formula & symmetry & theory & lattice constant a [angstrom] & c [angstrom] & calculated density [g/cm^3] & mean nearest-neighbor separation [angstrom] & experimental value \\
\hline
CsAu$_{3}$S$_{2}$ & P$\bar{3}$m1, No. 164 & HSE & 6.380 & 5.586 & 6.644 & 2.589 & a = 6.192, c = 5.08 Å (diffraction) \\